Calculated properties

[RPBE] AgAu2In (F-43m, #216): volume = 19.8 A^3/atom
[LAK] La2FeAlO6 (P4/mmm): magnetic moment = 0.24 μ_B/atom
[HSE] ScSb3Se2Te4, sheet: computed band gap Eg = 1.24 eV
[r²SCAN] VTa2NbN4 (P3m1, #156), at 4.5 GPa: volume = 12.2 A^3/atom
[DFT-LDA] Pt2Si (P63/mmc): D(E) averaged from about 0.2 eV below to about 0.2 eV above EF = 0.412 states/eV per atom
[DFT-LDA] zinc-blende InP (F-43m, #216): conduction-band effective mass = 0.05 m0; vs experiment: electron mass 0.077 m_e (conductivity)
[GGA-PBE] ScSn2BiO6 (Imm2), at 4 GPa: maximum distance from O to its first-shell neighbors = 2.204 Å, volume strain εV = -5.491 %
[GGA-PBE] CsCl-type TiRu, at 1.5 GPa: volume = 14.5 A^3/atom; vs experiment: TiRu (Pm-3m) at ambient pressure: volume 14.47 Å³/atom (diffraction)
[PBEsol+D3(BJ)] carobbiite (KF) (remark: without LO-TO splitting): highest phonon wavenumber at q = 0 (without LO–TO splitting) = 206 1/cm; vs experiment: highest zone-centre phonon 185.8 cm⁻¹
[GGA-PBE] tetragonal scheelite NaO4I, at 6 GPa: min. optical phonon freq. at Γ (imag. as negative) = 96.84 1/cm, average electronic part of the relative permittivity = 3.573, n_avg (long-wavelength limit, mean over directions) = 1.890; vs experiment: NaO4I (I41/a) at ambient pressure: refractive index 1.705 (powder, at 589 nm, in the basal plane, grain immersion in white light)
[PET-OMat-S+D3(BJ) (machine-learned potential)] Y3InN4 (R-3m), -2.4% biaxial strain in the (0001) plane: volume = 13.5 A^3/atom
[GGA-PBEsol] Ir3Se8 (R-3, #148) (remark: doubtful): D(E) averaged from about 0.4 eV below to about 0.4 eV above EF = 0.288 states/eV per atom
[DFT-LDA] ZnSnO3 (R3m, #160), biaxially strained by +1.2% in the (0001) plane: strain energy = 2.073 meV per atom, mean in-plane stress σ∥ (positive = tensile) = 2.591 GPa
[GGA-PBEsol] Ca2CuO2Cl2 (I4/mmm, #139), biaxially strained by +2.4% in the (001) plane: a-axis lattice constant = 3.921 Å, c lattice constant = 14.52 Å, calculated density = 3.668 g/cm3, average nearest-neighbor distance = 2.320 Å, minimum first-shell distance around O = 1.961 Å, maximum distance from O to its first-shell neighbors = 1.961 Å; vs experiment: unstrained Ca2CuO2Cl2 (I4/mmm): a = 3.868, c = 15.032 Å (single crystal, 293 K, single-crystal X-ray diffraction)
[TPSS] GaAlNP (Pmm2, #25): electronic DOS g(EF) = 0.029 states/eV per atom
[GGA-PBEsol] TaNb2AsO10 (Pm, #6), -2% strain applied along the [010] axis (remark: doubtful: the gap is so narrow that the bands may be inverted): conduction-band effective mass = 0.84 m0
[WC] CdBi2S4, nanosheet: valence band maximum below the vacuum level = 6.16 eV
[HSE06@PBE] AsCl3 (P212121, #19), -2% strain applied along the [001] axis: computed band gap Eg = 4.87 eV
[GGA-PBE] Ni4GeSi3 (P21, #4), biaxially strained by -3% in the (001) plane: D(E) averaged from about 0.4 eV below to about 0.4 eV above EF = 0.295 states/eV per atom, strain energy = 10.09 meV per atom, mean in-plane stress σ∥ (positive = tensile) = -3.639 GPa
[HSE] Pb2TlTaO6 (Fm-3m, #225): computed minimum direct energy gap = 3.333 eV
[MACE-MPA-0 (machine-learned potential)] Ti4CrAlN2 (P-6m2): volume = 12.8 A^3/atom
[r²SCAN] Cd2SSe (P-6m2, #187), (0001) in-plane biaxial strain of +2.4%, no out-of-plane cell relaxation: strain energy = 11.34 meV per atom, mean in-plane stress σ∥ (positive = tensile) = 3.582 GPa
[PET-OMat-S (machine-learned potential)] MgMn2Se3 (Cmcm, #63), (001) in-plane biaxial strain of +3%, no out-of-plane cell relaxation: strain energy = 14.85 meV per atom, mean in-plane stress σ∥ (positive = tensile) = 3.843 GPa
[Vashishta (force field)] SiO2 (P1, #1), biaxially strained by -1% in the (001) plane: strain energy = 0.545 meV per atom, mean in-plane stress σ∥ (positive = tensile) = -0.515 GPa
[WC] rhombohedral Al4C3, biaxially strained by +1.2% in the (11-20) plane: conduction-band effective mass = 0.34 m0
[HSE06@PBE] Ga3AlAs4 (Pmm2, #25), +3% strain applied along the [100] axis: computed minimum direct energy gap = 1.298 eV; vs experiment: Ga0.75Al0.25As (alloy, F-43m): band gap 1.81 eV (film, 300 K, direct, reflectivity)
[SevenNet-0 (machine-learned potential)] Co6Cd2CN (P4/mmm): volume = 11.1 A^3/atom
[SevenNet-l3i5 (machine-learned potential)] MgCdTe2 (P3m1), at 8 GPa: volume = 30.3 A^3/atom
[GFN1-xTB (tight binding)] Si3Ge5 (P3m1, #156): volume = 23.4 A^3/atom
[DFT-LDA] Sc2AlN3 (C2/m, #12): mh* (harmonic average over directions) = 0.306 m0
[GGA-PBEsol] PbTa2O6 (Pnma, #62), +0.8% strain applied along the [001] axis: a-axis lattice constant = 11.03 Å, b lattice parameter = 7.636 Å, c lattice constant = 5.711 Å, calculated density = 9.186 g/cm3, average nearest-neighbor distance = 2.013 Å, minimum first-shell distance around Pb = 2.551 Å
[GGA-PBEsol] Ga3Al2As4Sb (R3m, #160), biaxially strained by +1.6% in the (0001) plane: strain energy = 5.144 meV per atom, mean in-plane stress σ∥ (positive = tensile) = 2.159 GPa